Calculated properties

r2SCAN+D4 run on C6H6O4N2S in Cc finished: atomic volume = 10.0 Å3/atom; vs experiment: volume = 10.65 Å³/atom (291 K, diffraction)